At the PET-MAD-S 1.6 (machine-learned potential) level, γ-TeO2 (P212121) shows an atomic volume of 15.7 Å3/atom. Experiment gives it a volume of 15.23 Å³/atom (diffraction).
According to DFT-PBEsol, LaIrSbO₆ (P312) (-4.5% equibiaxial strain in (0001), other strain components zero) has a reflectance R at λ = 589 nm of 16.59 %, a n(589 nm) of 2.374, an extinction coefficient at 589 nm of 0.032, a n(193 nm) of 2.384 and an extinction coefficient at 193 nm of 1.455.
At the PET-MAD-S 1.6+D3(BJ) (machine-learned potential) level, FrCsNaSb (P-3m1) shows an atomic volume of 45.3 Å3/atom.
According to BEEF-vdW, TlGaSeTe (P-6m2) has an atomic volume of 34.2 Å3/atom.
At the MS0 level, Sc₃GaSe₃S₃ (R3) shows a directional harmonic mean hole mass ⟨1/m_h*⟩⁻¹ of 0.570 m_0.
At the DFT-r2SCAN level, Nb₇C₂N₅ (Immm) (ordered, space group Immm, 29% unlike pairs) shows a density of 8.091 g cm⁻³, an avg. NN distance r_NN of 2.189 Å, a unit-cell parameter a of 3.157 Å, a cell length b of 4.423 Å and a unit cell dimension c of 21.88 Å.
At the MGGAC level, W₂ReS₆ (P-6m2) shows a density of states within about 0.2 eV of the Fermi energy of 0.386 states/eV per atom.
According to DFT-PBEsol, Hg₃Zn₅S₆Te₂ (P3m1) has a lowest optical phonon frequency at Γ (imaginary shown as negative) of 17.83 cm^-1.